Simulation summary

monoclinic Co3GaAl2In (C2/m) was studied in PBEsol, where its density of states within about 0.2 eV of the Fermi energy equals 0.539 states/eV per atom, its spin polarization P close to the Fermi level equals 3.20 % and its highest spin moment of any atom equals 0.298 μ_B.
monoclinic VZr5C6 (C2/m) was studied in PET-MAD-S 1.6 (machine-learned potential), where its wavenumber of the lowest-lying optical phonon at the Brillouin zone centre (negative if imaginary) equals 126.7 1/cm.
Within r2SCAN, Mg4Pt2PdAg (R-3m) is found to have a unit-cell parameter a of 4.494 angstrom, a c-axis lattice parameter of 22.05 angstrom, a D_calc of 9.063 g cm⁻³ and a mean nearest-neighbor separation of 2.722 angstrom.
Within r2SCAN, a two-dimensional structure of ordered SnSe0.5Te0.5 is found to have an IP of 4.18 eV.
Within r²SCAN+D3(BJ), orthorhombic GeI3F (Pnma) (under 4.5 GPa pressure) is found to have a directionally averaged hole effective mass (harmonic mean) of 0.741 m_e.
trigonal SnHf2S2Se4 (P3m1) was studied in OFR2, where its directionally averaged hole effective mass (harmonic mean) equals 0.292 m_e.
Within r2SCAN, Sr3V2O8 (R-3m) (+1.5% uniaxial strain along [1-100]) is found to have a unit-cell parameter a of 5.676 angstrom, a c-axis lattice parameter of 20.10 angstrom, a D_calc of 4.420 g cm⁻³, a mean nearest-neighbor separation of 1.888 angstrom, a min. O–1NN distance of 1.697 angstrom and a largest O–ligand distance in the first coordination shell of 1.724 angstrom. As measured, unstrained Sr3V2O8 (R-3m) has a = 5.619, c = 20.105 Å (powder, 295 K, combined X-ray and neutron Rietveld refinement).
orthorhombic Cr2OSBr2 (Pmmn) (under 1 GPa pressure) was studied in r²SCAN+rVV10, where its largest Cr–ligand distance in the first coordination shell equals 2.491 angstrom and its volumetric strain equals -3.192 %.
cubic HgTe (F-43m) was studied in LAK, where its atomic volume equals 37.9 Å³ per atom. In experiments on it, the volume is 33.85 Å³/atom (diffraction).
Within PET-OMat-S (machine-learned potential), tetragonal AlSb2GaN4 (I-4) (remark: without LO-TO splitting) is found to have a maximum zone-center phonon frequency (no LO-TO splitting) of 626 1/cm.
PbSrPBr (R3m) was studied in MS0 (remark: doubtful: it includes the strain energy of another functional's geometry), where its formation enthalpy equals -1.18 eV per atom.
Within PBEsol, tetragonal ZrGe2 (P4/nmm) is found to have an atomic volume of 18.6 Å³ per atom. Experiment gives ZrGe2 (Cmcm) a volume of 17.78 Å³/atom (diffraction).
orthorhombic C10H4F2O2S (Pnma) was studied in PBEsol+D3(BJ) (remark: doubtful: it includes the strain energy of another functional's geometry), where its formation enthalpy equals -0.27 eV per atom.
Within r2SCAN, hexagonal Sc3O (P6322) is found to have a unit-cell parameter a of 5.649 angstrom, a c-axis lattice parameter of 5.213 angstrom, a D_calc of 3.477 g cm⁻³, a mean nearest-neighbor separation of 2.251 angstrom, a min. O–1NN distance of 2.251 angstrom and a largest O–ligand distance in the first coordination shell of 2.251 angstrom.
trigonal TiReS4 (P-3m1) was studied in LAK, where its calculated Eg equals 0.00 eV.
rhombohedral HfInTe2 (R-3m) was studied in PET-OMat-S (machine-learned potential), where its bulk elastic modulus equals 24 GPa.
monoclinic Ag5Se2Cl (C2/m) was studied in GW (G0W0 from HSE06), where its calculated Eg equals 2.07 eV.
Within B1WC, Cs3KRb2S6 (Imm2) is found to have a calculated Eg^dir of 3.186 eV.
Within rVV10, orthorhombic SrPbPI (Pmm2) (remark: without LO-TO splitting) is found to have a maximum zone-center phonon frequency (no LO-TO splitting) of 262 1/cm.
Within PBEsol, tetragonal BaSe2S (P-421m) is found to have a directionally averaged hole effective mass (harmonic mean) of 0.744 m_e.
Within HSE06+D3(BJ), C14H4S12 (P-1) (at 4 GPa) is found to have a calculated Eg of 1.57 eV.
Within r2SCAN, trigonal Cd2Hg2Se3Te (P3m1) is found to have a unit-cell parameter a of 4.433 angstrom, a c-axis lattice parameter of 14.50 angstrom, a D_calc of 6.667 g cm⁻³ and a mean nearest-neighbor separation of 2.689 angstrom.
Ba2CdS3 (Pnma) was studied in r2SCAN, where its atomic volume equals 28.4 Å³ per atom. In experiments on it, the volume is 27.77 Å³/atom (diffraction).
Within WC, ScIrCoSi (F-43m) is found to have a total magnetic moment per atom of 0.25 μB per atom.